Computed values

MnTi₂S₂Se₂ (C2/m, monoclinic); SevenNet-0 (machine-learned potential); arithmetic mean of the Voigt and Reuss shear moduli 31.62 GPa; Hill-averaged Young's modulus 80.11 GPa
WCr2B3 (Amm2), +2% biaxial strain in the (001) plane; r2SCAN; density of states within about 0.4 eV of the Fermi energy 0.595 states/eV per atom
Ti₃CrMo₂N₆ (P6̄, hexagonal), +0.75% isotropic strain within the (0001) plane; SevenNet-0 (machine-learned potential); E_strained − E_unstrained 1.210 meV per atom; mean in-plane normal stress in the tension-positive convention 2.489 GPa
Sc₄InAlN₆ (Cm, monoclinic), applied [100]–[010] shear of +5.4%; PBEsol (remark: doubtful); CBM effective mass 0.42 m_e
PtFe (P6̄m2, hexagonal); PBEsol; crystal density 15.44 g/cc; average nearest-neighbor distance ⟨dNN⟩ 2.654 Å; lattice parameter a 2.691 Å; lattice parameter c 4.303 Å; ⟨d⟩ from the Pt site to its 12 NNs 2.673 Å [lab value: PtFe (tetraferroplatinum, tetragonal, P4/mmm): density = 15.16 g/cm³]
NaAuCl₂ (P4/mmm, tetragonal); revPBE; ΔEf -0.79 eV per atom
Pb₂HgS₃ (Immm, orthorhombic); PET-OMat-S (machine-learned potential); ΔEf -0.33 eV per atom
Cu₂WS₂Se₂, two-dimensional crystal, strained +1.6% along both in-plane axes; PW91; hole effective mass (harmonic mean over directions) 0.533 m_e
KCo₂SbAs (I4mm, tetragonal), under uniaxial strain of -2.25% in the [001] direction, other dimensions fixed; PBEsol; density of states within about 0.2 eV of the Fermi energy 0.437 states/eV per atom; E_strained − E_unstrained 1.834 meV per atom; stress along the uniaxial loading direction (positive for tension) -1.173 GPa
Bi₂RuFeO₆ (R3, rhombohedral), +0.8% isotropic strain within the (0001) plane; PBE; density of states within about 0.2 eV of the Fermi energy 0.735 states/eV per atom; spin polarization near EF 26.80 %; largest atomic spin magnetic moment 3.683 Bohr magnetons; E_strained − E_unstrained 1.133 meV per atom; mean in-plane normal stress in the tension-positive convention 1.764 GPa
InGaSSe (Pm), +1.5% uniaxial strain along [100]; PBE+D3(BJ); hole effective mass (harmonic mean over directions) 0.220 m_e; E_strained − E_unstrained 1.205 meV per atom; stress along the uniaxial loading direction (positive for tension) 1.071 GPa
Heusler TiFe₂Sn (Fm3̄m, cubic), applied [001]–[110] shear of +1.12%; LDA; calculated VBM–CBM gap 0.00 eV
germanium-III; CHGNet 0.3.0 (machine-learned potential) (remark: doubtful: it relaxed to a cell whose proportions differ from the given one's by over 8%); softest optical mode frequency at q = 0 (negative if unstable) 17.25 cm⁻¹
ordered W₀.₅Mo₀.₅Se₂, two-dimensional crystal; PBE; conduction band minimum below the vacuum level 3.76 eV
alpha-cesium tin triiodide, -0.8% [001] uniaxial strain; r2SCAN; cell volume per atom 48.4 Å³ per atom [lab value: unstrained CsSnI3 (Pnma): volume = 43.59 Å³/atom (300 K, diffraction)]
Cs₂LaTa₂O₈ (P4/mmm, tetragonal), -1.6% [100] uniaxial strain; PBE (remark: doubtful: the average over energy may be far from the value at the Fermi level itself, and can even change the other way); density of states within about 0.4 eV of the Fermi energy 0.379 states/eV per atom